First-principles data

- HfThBr8 (space group I-4m2): CAM-B3LYP+SOC computed electronic band gap 6.25 eV
- YCuZnAl (space group R3m), on the lattice of CaCuZnAl: MS2 N(E) within ~0.2 eV of E_F 0.579 states/eV per atom, Fermi-surface average of v_F 4.943 10⁵ m/s
- PtRh3 (space group Pm-3m): PET-MAD-S 1.6 (machine-learned potential) (remark: without LO-TO splitting) ω_max(Γ) 222 cm⁻¹
- Li2CdI4 (space group Cmmm): DFT-r2SCAN mean atomic volume 31.8 Å^3/atom
- Mg3NCl2I (space group Pm): DFT-HSE06 computed electronic band gap 3.32 eV
- Heusler TiRu2Sn (space group Fm-3m): DFT-PBEsol mean atomic volume 15.1 Å^3/atom
- Rh5Au (space group P4/mmm), on the lattice of Pt5Au: DFT (LDA) N(E) within ~0.2 eV of E_F 1.533 states/eV per atom
- RbInC2O6 (space group R-3): SevenNet-0 (machine-learned potential) mean atomic volume 14.9 Å^3/atom
- SrPbCu2P2 (space group P-3m1): PET-OMat-S (machine-learned potential) heat of formation -0.44 eV per atom
- ScNi4Cu (space group F-43m), at 4 GPa: MACE-MPA-0 (machine-learned potential) (remark: without LO-TO splitting) ω_max(Γ) 357 cm⁻¹
- K2PtAs2 (space group Cmcm): DFT-r2SCAN (remark: without LO-TO splitting) ω_max(Γ) 289 cm⁻¹
- B1 InP, -2.25% uniaxial strain along [111]: optB86b-vdW mean atomic volume 20.8 Å^3/atom [experiment: unstrained InP (F-43m): volume = 25.03 Å³/atom (diffraction)]
- Ba2ScNaO4 (space group P4/mmm): DFT-PBEsol (remark: without LO-TO splitting) ω_max(Γ) 544 cm⁻¹
- In2Al2As3Bi (space group R3m): DFT-r2SCAN (remark: without LO-TO splitting) ω_max(Γ) 351 cm⁻¹
- Sn5GeSi3C3 (space group Cm): CHGNet 0.3.0 (machine-learned potential) (remark: without LO-TO splitting) ω_max(Γ) 549 cm⁻¹
- MgCd2Be2Te5 (space group I-4m2), +1.12% shear strain between [001] and [110]: DFT-HSE06 computed electronic band gap 2.45 eV